DFT results

With GGA-PBEsol, we obtain for ordered Ba1.5Sr0.5AuO2Br (Cm, monoclinic) a lowest Γ-point phonon frequency excluding acoustic modes (imaginary reported as negative) of 40.48 cm⁻¹, a mean clamped-ion dielectric constant of 3.964 and a direction-averaged n(0) of 1.991.
With r²SCAN, we obtain for C49 titanium disilicide (under uniaxial strain of +4.5% in the [001] direction, other dimensions fixed) a lowest Γ-point phonon frequency excluding acoustic modes (imaginary reported as negative) of 184.3 cm⁻¹.
With PET-OMAD-S (machine-learned potential), we obtain for ordered CdS0.2Se0.4Te0.4 (I4mm, tetragonal) a lowest Γ-point phonon frequency excluding acoustic modes (imaginary reported as negative) of -37.26 cm⁻¹.
Calculations on Ca2ScAuO6 (Fm-3m, cubic) with GGA-PBEsol (remark: doubtful) yield a CBM effective mass of 0.51 m_0.
Calculations on TiAg3S4 (P-43m, cubic) with GGA-PBEsol yield a theoretical energy gap of 0.00 eV.
With r²SCAN, we obtain for Al3PAsSb (C222) an average volume per atom of 24.1 A^3/atom.
With r²SCAN, we obtain for Ta2Cu2In (I4/mmm, tetragonal) an average volume per atom of 16.7 A^3/atom.
With GGA-PBEsol, we obtain for Ca2Ni4B4ON (Cmmm, orthorhombic) an elastic-constant Debye temperature T_D of 626.6 K.
With HSE06+D3(BJ), we obtain for POFCl2 (P2_1/c, monoclinic) (P = 6 GPa) (remark: without LO-TO splitting) a highest-frequency Γ mode without LO–TO splitting of 1360 cm⁻¹.
Calculations on BaRaCaSeO6 (F-43m, cubic) with GGA-PBEsol yield an E_form of -2.27 eV atom⁻¹.
Calculations on RbLiBr2 (Immm) (at 1.5 GPa) with r²SCAN+D3(BJ)-ATM (remark: without LO-TO splitting) yield a highest-frequency Γ mode without LO–TO splitting of 409 cm⁻¹.
Calculations on LaHgBiO (P4/nmm, tetragonal) with SCAN+rVV10 yield an E_form of -1.75 eV atom⁻¹.
Calculations on TaMoInC (P-3m1, trigonal) with SCAN yield an E_form of -0.22 eV atom⁻¹.
With r²SCAN, we obtain for Sc3CoPt2 (P4/mmm, tetragonal) an average volume per atom of 17.1 A^3/atom.
Calculations on Fe2Ni (Fd-3m, cubic) with HSE (remark: doubtful) yield an average volume per atom of 12.5 A^3/atom.
With HSE, we obtain for hexagonal perovskite Ba5Ta4O15 (under uniaxial strain of +1.6% in the [1-100] direction, other dimensions fixed) an average distance from each atom to its closest neighbor of 2.095 Å, a shortest Ta–neighbor distance in the first coordination shell of 1.847 Å and a distance from tantalum to the furthest atom in its first coordination sphere of 2.095 Å.
With optB88-vdW, we obtain for sodium ozonide (NaO3) (P2_1, monoclinic) (P = 20 GPa) (remark: doubtful: the cell's symmetry or starting geometry may have kept it from a lower structure) an average volume per atom of 9.3 A^3/atom. In the lab, NaO3 (Imm2) at ambient pressure shows a volume of 13.33 Å³/atom (diffraction).
With PET-OMAD-S (machine-learned potential), we obtain for ScInS2 (P6_3/mmc, hexagonal) (-1.5% biaxial strain parallel to (0001)) an average volume per atom of 21.0 A^3/atom.
Calculations on actinium(III) oxide (Ac2O3) (P-3m1, trigonal) (P = 4 GPa) with r²SCAN (remark: without LO-TO splitting) yield a highest-frequency Γ mode without LO–TO splitting of 432 cm⁻¹.
Calculations on Pb2TeBr2 (R-3m) with LDA yield a lowest Γ-point phonon frequency excluding acoustic modes (imaginary reported as negative) of 44.94 cm⁻¹, a mean clamped-ion dielectric constant of 9.682 and a direction-averaged n(0) of 3.111.
Calculations on Ti4CN2 (I4/mmm, tetragonal) with HSE yield an average volume per atom of 10.8 A^3/atom.
Calculations on ordered YP0.75Sb0.25 (Cmmm, orthorhombic) with r²SCAN+SOC yield an average volume per atom of 24.6 A^3/atom.
With GGA-PBEsol, we obtain for ordered Cs0.5K0.5CaSb (P4mm, tetragonal) a theoretical energy gap of 1.45 eV.
With mBEEF, we obtain for HfSnS4 (I-4, tetragonal) an E_form of -0.91 eV atom⁻¹.